HfZr3P4 [P-3m1]; N12; density of states N(E) averaged over approximately EF ± 0.4 eV: 0.302 states/eV per atom
CsCl-type scandium monoantimonide; DFT (PBEsol); average volume per atom: 22.8 Å³ per atom; vs expt.: ScSb (Fm-3m): volume 25.05 Å³/atom (diffraction)
cubic CoCuSb [F-43m, No. 216]; r2SCAN meta-GGA; heat of formation: 0.35 eV/atom
trigonal Fe9Al2In [P-3m1, No. 164]; DFT (PBEsol); average volume per atom: 12.2 Å³ per atom
cubic Ni3AuN [Pm-3m, No. 221]; DFT (PBEsol); heat of formation: -0.11 eV/atom
triclinic Zr4ZnCdN [P-1, No. 2]; DFT (PBEsol); calculated Eg: 0.00 eV
CrNi2Al3 [P4/mmm]; BEEF-vdW (remark: not the ground state); net spin moment: 0.00 μ_B/atom
rhombohedral Hf2Mn3Ga [R-3m, No. 166]; r2SCAN meta-GGA; average volume per atom: 14.3 Å³ per atom